{"compound": "hexagonal AuInO₂", "space_group": "P6₃/mmc, No. 194", "method": "DFT-PBEsol", "cell volume per atom [Å^3/atom]": 14.7}
{"compound": "InSbS3", "system": "sheet, on the lattice of BiSbS3", "method": "AM05", "CBM depth below vacuum [eV]": 4.53}
{"compound": "trigonal Cu₄AlGa₃O₈", "space_group": "P-3m1, No. 164", "system": "+2.4% biaxial strain in the (0001) plane", "method": "DFT-PBE", "cell volume per atom [Å^3/atom]": 11.6}
{"compound": "trigonal SrMg₂Sb₂", "space_group": "P-3m1, No. 164", "method": "DFT-PBE", "hole effective mass (harmonic mean over directions) [m_e]": 0.224}
{"compound": "trigonal GeSi₃", "space_group": "P3m1, No. 156", "system": "+2% biaxial strain in the (10-10) plane", "method": "DFT-PBE", "ΔE vs. the undeformed cell [meV per atom]": 9.891, "average in-plane stress (tensile positive) [GPa]": 3.609}
{"compound": "trigonal In₃PAsSb", "space_group": "P3m1, No. 156", "method": "RPBE", "computed energy gap [eV]": 0.00}
{"compound": "trigonal TaNbN₂", "space_group": "P-3m1, No. 164", "method": "DFT-PBE", "DOS near EF (about ±0.4 eV) [states/eV per atom]": 0.281, "arithmetic mean of the Voigt and Reuss shear moduli [GPa]": 191.8, "Young's modulus (Voigt–Reuss–Hill average) [GPa]": 478.8, "c11 [GPa]": 494.7, "c12 [GPa]": 262.2, "c13 [GPa]": 142.8}
{"compound": "Ir2Si", "space_group": "P63/mmc", "system": "at 20 GPa", "method": "DFT (LDA)", "cell volume per atom [Å^3/atom]": 12.6}
{"compound": "hexagonal Cu₃Sn", "space_group": "P-6m2, No. 187", "system": "on the lattice of Au3Sn", "method": "DFT-PBEsol", "DOS near EF (about ±0.2 eV) [states/eV per atom]": 0.368}
{"compound": "rhombohedral TaNb₄C₅", "space_group": "R-3m, No. 166", "system": "+1.5% biaxial strain in the (0001) plane", "method": "LDA (VWN)", "remark": "doubtful: the k-mesh, or the interpolation on it, may be too coarse", "DOS near EF (about ±0.2 eV) [states/eV per atom]": 0.403}
{"compound": "TiWSi4", "space_group": "Amm2", "method": "DFT-PBEsol", "cell volume per atom [Å^3/atom]": 13.8}
{"compound": "tetragonal Fe₃CoMnNi", "space_group": "P4mm, No. 99", "system": "+1.2% shear strain between [001] and [110]", "method": "DFT (LDA)", "remark": "doubtful", "net magnetic moment μ [μ_B/atom]": 0.53}
{"compound": "Co2OTe", "space_group": "P3m1", "system": "+3.6% uniaxial strain along [11-20]", "method": "PET-OMat-S (machine-learned potential)", "remark": "doubtful: it relaxed to a cell whose proportions differ from the given one's by over 8%", "ΔE vs. the undeformed cell [meV per atom]": 2.653, "uniaxial tensile stress (negative in compression) [GPa]": 1.363}
{"compound": "3C-SiC", "space_group": "F-43m", "method": "PBE+D3", "computed energy gap [eV]": 1.36, "measured": "band gap = 2.2 eV (3C, 298 K)"}
{"compound": "Ni3Si", "space_group": "Pm-3m", "system": "+3.6% biaxial strain in the (111) plane, other dimensions held", "method": "PET-OMat-S (machine-learned potential)", "remark": "without LO-TO splitting", "maximum zone-center phonon frequency (no LO-TO splitting) [cm-1]": 284}
{"compound": "monoclinic Zn₂PbSn", "space_group": "Pm, No. 6", "system": "-2% biaxial strain in the (001) plane", "method": "DFT-PBE", "cell volume per atom [Å^3/atom]": 22.5}
{"compound": "tetragonal K₃ZnH₅", "space_group": "I4/mcm, No. 140", "system": "-0.75% biaxial strain in the (001) plane", "method": "HSE06@PBE", "computed direct band gap [eV]": 4.857}
{"compound": "rhombohedral GeSi₇C₈", "space_group": "R3m, No. 160", "method": "hybrid DFT (HSE06)", "computed energy gap [eV]": 2.24}
{"compound": "Hf2Ag", "space_group": "I4/mmm", "method": "DFT-PBEsol", "remark": "without LO-TO splitting", "maximum zone-center phonon frequency (no LO-TO splitting) [cm-1]": 161}
{"compound": "rhombohedral TiAlI₆", "space_group": "R3, No. 146", "method": "DFT (LDA)", "cell volume per atom [Å^3/atom]": 32.7}
{"compound": "Sr2TiNbO6", "space_group": "Fm-3m", "method": "RPBE+U", "DOS near EF (about ±0.2 eV) [states/eV per atom]": 0.210}
{"compound": "Ba2PCl", "space_group": "R-3m", "method": "DFT (r2SCAN)", "cell volume per atom [Å^3/atom]": 35.7, "measured": "volume = 35.15 Å³/atom (diffraction)"}
{"compound": "WAsBr", "system": "sheet, +0.5% biaxial strain in its plane", "method": "HSE06@PBE", "computed direct band gap [eV]": 1.455}
{"compound": "orthorhombic FePdPt₂", "space_group": "Pmmm, No. 47", "method": "MACE-MPA-0 (machine-learned potential)", "E_f [eV atom⁻¹]": -0.18}